First-principles data

- monoclinic SrP2 (P21/c): GW (G0W0@r2SCAN) calculated least direct gap 2.00 eV, quasiparticle weight at valence top 0.75, quasiparticle weight at conduction bottom 0.78, calculated band gap with spin-orbit coupling 1.73 eV, calculated least direct gap with spin-orbit coupling 2.00 eV; vs measured: smallest direct gap = 1.5 eV (UV-vis spectroscopy), band gap = 1.3 eV (UV-vis spectroscopy)
- monoclinic calcium metaborate (Cc): HSE06 calculated least direct gap 7.88 eV, calculated band gap with spin-orbit coupling 7.75 eV
- monoclinic ordered Cs1.5Rb0.5NpSe3 (C2/m): HSE06 calculated least direct gap 1.75 eV
- monoclinic ScBiCa2O6 (P21/c): HSE06 calculated least direct gap 3.88 eV, calculated band gap with spin-orbit coupling 3.76 eV, calculated least direct gap with spin-orbit coupling 3.91 eV
- orthorhombic U3KO9 (Cmmm): HSE06 calculated least direct gap 2.80 eV
- tetragonal CuTl2RbCl5 (I422): r2SCAN+U+rVV10 calculated least direct gap 0.38 eV, calculated band gap with spin-orbit coupling 0.33 eV
- monoclinic AmCs4F10 (C2/m): r²SCAN calculated least direct gap 1.02 eV, calculated band gap with spin-orbit coupling 0.97 eV
- antifluorite potassium sulfide: GW (G0W0@r2SCAN) calculated least direct gap 4.53 eV, quasiparticle weight at valence top 0.76, quasiparticle weight at conduction bottom 0.84
- rhombohedral CrTi3V2P6O24 (R3): r2SCAN+U calculated least direct gap 0.81 eV
- monoclinic cesium hexafluoroscandate (P21/c): HSE06 calculated least direct gap 8.59 eV, calculated band gap with spin-orbit coupling 8.48 eV
- rhombohedral C16H13N3O3 (R3): HSE06 calculated least direct gap 3.81 eV, calculated band gap with spin-orbit coupling 3.81 eV
- triclinic C4S3Cl4 (P-1): HSE06 calculated least direct gap 3.03 eV, calculated band gap with spin-orbit coupling 2.92 eV
- Fe4OF7 (Cmc21): HSE06 calculated least direct gap 2.22 eV
- K2NpSbTe4 (P2/m): HSE06 calculated least direct gap 1.50 eV
- orthorhombic Sn2K2RbCl7 (Imm2): HSE06 calculated least direct gap 2.99 eV, calculated band gap with spin-orbit coupling 2.88 eV, calculated least direct gap with spin-orbit coupling 2.88 eV
- EuB2O4 (Pbcn): HSE06 calculated least direct gap 2.47 eV
- monoclinic cesium fluorochromate (Cc): r²SCAN calculated least direct gap 3.18 eV
- cubic Li3N12H36AsSe4 (I-43m): HSE06 calculated least direct gap 3.05 eV, calculated band gap with spin-orbit coupling 3.00 eV
- C13H11ClCuN3 (Cmc21): HSE06 calculated least direct gap 2.51 eV, calculated band gap with spin-orbit coupling 2.45 eV
- monoclinic DyCa3Sb3 (Cc): HSE06 (remark: 4f levels left out) calculated least direct gap 1.24 eV, calculated band gap with spin-orbit coupling 0.76 eV, calculated least direct gap with spin-orbit coupling 1.04 eV
- monoclinic CuSO3 (C2/m): HSE06 calculated least direct gap 2.81 eV
- orthorhombic FeSr2Ge2O7 (P21212): HSE06 calculated least direct gap 2.05 eV
- monoclinic AcYK2Se4 (P2/m): HSE06 calculated least direct gap 2.97 eV, calculated band gap with spin-orbit coupling 2.78 eV, calculated least direct gap with spin-orbit coupling 2.81 eV
- monoclinic CsH2PO3Se (Cm): HSE06 calculated least direct gap 5.07 eV, calculated band gap with spin-orbit coupling 4.95 eV, calculated least direct gap with spin-orbit coupling 4.97 eV